Q: What does PBEsol give for Ba(N3)F (space group P63/mmc)?
A: The cell volume per atom is 19 A^3/atom.

Task: estimate the r²SCAN result for NaLi5Sb2 (space group P-4m2).
Answer: cell volume per atom 19 A^3/atom

Task: estimate the HSE06 result for Ca2NH (space group Fd-3m, no. 227).
Answer: cell volume per atom 16 A^3/atom
When Ca2NH (Fd-3m) is measured, the volume is 16.28 Å³/atom (293 K, diffraction).

Task: estimate the r²SCAN result for Sr2La2Sb3 (space group I2_13, no. 199).
Answer: cell volume per atom 34 A^3/atom